Q: What does HSE06 give for rhombohedral ZnHf(BO3)2 in R-3, #148?
A: The formation enthalpy is -2.64 eV atom⁻¹.

Task: estimate the PBE result for hexagonal CsK3Se in P63/mmc, #194.
Answer: formation enthalpy -0.54 eV atom⁻¹

Task: estimate the r²SCAN result for trigonal Mn2Co2RhSb in P-3m1, #164.
Answer: formation enthalpy -0.26 eV atom⁻¹

Q: What does r²SCAN give for HfGa2-type TiAl2 (without spin polarization)?
A: The formation enthalpy is -0.47 eV atom⁻¹.

Task: estimate the r²SCAN result for rhombohedral EuHfZr2N4 in R-3m, #166.
Answer: formation enthalpy -1.83 eV atom⁻¹

Q: What does r²SCAN give for Cu3SnS4 in I-42m?
A: The formation enthalpy is -0.44 eV atom⁻¹.

Q: What does r²SCAN give for W4MnB3 in I4/mcm?
A: The formation enthalpy is -0.36 eV atom⁻¹.

Task: estimate the r²SCAN result for orthorhombic NbRh in Pmma, #51.
Answer: formation enthalpy -0.43 eV atom⁻¹

Q: What does r²SCAN give for tetragonal LiPrO2 in P4/mmm, #123?
A: The formation enthalpy is -2.84 eV atom⁻¹.

Q: What does r²SCAN give for ScV6Ge4Sb2 in P6/mmm?
A: The formation enthalpy is -0.38 eV atom⁻¹.

Q: What does r²SCAN give for hexagonal NbMnGe in P-62m, #189?
A: The formation enthalpy is -0.43 eV atom⁻¹.

Q: What does r²SCAN give for tetragonal Ag2PbSiS4 in I-42m, #121?
A: The formation enthalpy is -0.53 eV atom⁻¹.

Q: What does r²SCAN give for orthorhombic GeS in Pnma, #62?
A: The formation enthalpy is -0.26 eV atom⁻¹.
As measured, it has a formation enthalpy of -69 kJ/mol (298 K).

Q: What does PBE give for orthorhombic Li2Cu2HfSe4 in P222, #16?
A: The formation enthalpy is -0.84 eV atom⁻¹.

Task: estimate the PBE result for hexagonal HfPt2 in P63/mmc, #194.
Answer: formation enthalpy -1.02 eV atom⁻¹

Q: What does PBE give for tetragonal Nb3Ga2 in P4/mbm, #127 (without spin polarization)?
A: The formation enthalpy is -0.36 eV atom⁻¹.

Q: What does r2SCAN+rVV10 give for rhombohedral K3Ag2Te2Cl in R-3m, #166?
A: The formation enthalpy is -1.12 eV atom⁻¹.

Q: What does r2SCAN+rVV10 give for monoclinic Cr2V3I12 in C2/m, #12?
A: The formation enthalpy is -0.71 eV atom⁻¹.

Task: estimate the r²SCAN result for PtTh2Cl2 in P-3m1.
Answer: formation enthalpy -1.78 eV atom⁻¹

Q: What does r2SCAN+U give for zircon-type ScVO4?
A: The formation enthalpy is -3.07 eV atom⁻¹.

Task: estimate the r2SCAN+rVV10 result for ilmenite NaSbO3.
Answer: formation enthalpy -1.84 eV atom⁻¹

Task: estimate the r2SCAN+rVV10 result for trigonal Mn2WO6 in P312, #149.
Answer: formation enthalpy -2.21 eV atom⁻¹

Task: estimate the r²SCAN result for cubic Li3AlN2 in Pn-3m, #224.
Answer: formation enthalpy -0.78 eV atom⁻¹
As measured, Li3AlN2 (Ia-3) has a formation enthalpy of -568 kJ/mol (298 K, calorimetry).

Q: What does r²SCAN give for orthorhombic LaTiO3 in Imma, #74?
A: The formation enthalpy is -3.51 eV atom⁻¹.

Q: What does r2SCAN+rVV10 give for monoclinic Li5BiS4 in P2/c, #13?
A: The formation enthalpy is -1.23 eV atom⁻¹.

Task: estimate the r²SCAN result for hexagonal Cs2CaNiCl6 in P-6m2, #187.
Answer: formation enthalpy -2.09 eV atom⁻¹

Q: What does r2SCAN+rVV10 give for triclinic CuSO4·H2O in P-1, #2?
A: The formation enthalpy is -1.23 eV atom⁻¹.
As measured, it has a formation enthalpy of -1085.8 kJ/mol for CuSO4(H2O).

Task: estimate the r²SCAN result for rhombohedral InVMoO7 in R-3, #148.
Answer: formation enthalpy -2.16 eV atom⁻¹

Task: estimate the PBEsol result for cubic SmNiBi in F-43m, #216.
Answer: formation enthalpy -0.71 eV atom⁻¹

Task: estimate the r²SCAN result for tetragonal LuZrCN in P4/mmm, #123.
Answer: formation enthalpy -1.48 eV atom⁻¹

Q: What does r²SCAN give for o-LiMnO2?
A: The formation enthalpy is -2.20 eV atom⁻¹.
Experiment gives LiMnO2 (Pmmn) a formation enthalpy of -839.4 kJ/mol (powder, 300 K).

Q: What does r²SCAN give for Ta3Si in I-4?
A: The formation enthalpy is -0.46 eV atom⁻¹.
As measured, Ta3Si (P42/n) has a formation enthalpy of -154 kJ/mol (298 K).